Calculated properties

| compound | space group | method | ΔE$_{f}$ [eV per atom] | measured |
|---|---|---|---|---|
| WMo3Te6S2 | Pm | rev-vdW-DF2 | -0.38 | - |
| rock-salt YSb | Fm$\bar{3}$m | DFT-PBEsol | -1.21 | formation enthalpy -249.3 kJ/mol (powder, high-temperature direct synthesis calorimetry) |